DFT results

Compound  Symmetry  System  measured  Method  Result
K2NaSbS3  Cc  -  -  r2SCAN  ΔH_f -1.10 eV/atom
Rb2Ti2O5  C2/m  -  -  r2SCAN+U  magnetic moment per atom 0.00 Bohr magnetons per atom
L12 ScPt3  -  compare: mixture  volume 15.50 Å³/atom (diffraction), formation enthalpy -380 kJ/mol  LDA  V_0 (LDA) 15.08 Å^3/atom; E_form calculated within the LDA -1.102 eV/atom
Be3Ga2B2S9  P1  -  -  r2SCAN  volumetric mass density 2.98 g/cm³; energy relative to the most stable decomposition products 26 meV per atom; cohesion energy 4.35 eV/atom
cesium indium iodide (CsIn2I6)  F222, orthorhombic  -  -  PBE  cell volume per atom 129.0 Å^3/atom
strontium nickel iridium oxide (Sr2NiIrO6)  R-3, rhombohedral  -  -  r2SCAN+U  volumetric mass density 7.12 g/cm³; energy relative to the most stable decomposition products -39 meV per atom
rhodium ruthenium fluoride (RhRuF6)  R-3, rhombohedral  -  -  r2SCAN+rVV10  volumetric mass density 5.65 g/cm³; cohesion energy 4.09 eV/atom
ordered Mg0.75Zn0.25O  C2/m, monoclinic  -  -  r2SCANh  cell volume per atom 9.3 Å^3/atom
magnesium nickel oxide (Mg5Ni2O8)  Immm, orthorhombic  -  -  r2SCAN+U  max. atomic moment 1.70 Bohr magnetons; saturation magnetisation μ_0M_s 0.00 T; energy gain of the FM state over the most stable alternative spin configuration -4 meV per magnetic atom
Y2ZrO4S  R-3m  -  -  r2SCAN  ΔH_f -3.55 eV/atom
potassium nickel vanadium oxide (KNiVO4)  Pna21, orthorhombic  -  -  r2SCAN  calculated minimum direct energy gap 2.13 eV
cobalt hydride (Co5H)  C2221, orthorhombic  -  -  r2SCAN  cell volume per atom 9.2 Å^3/atom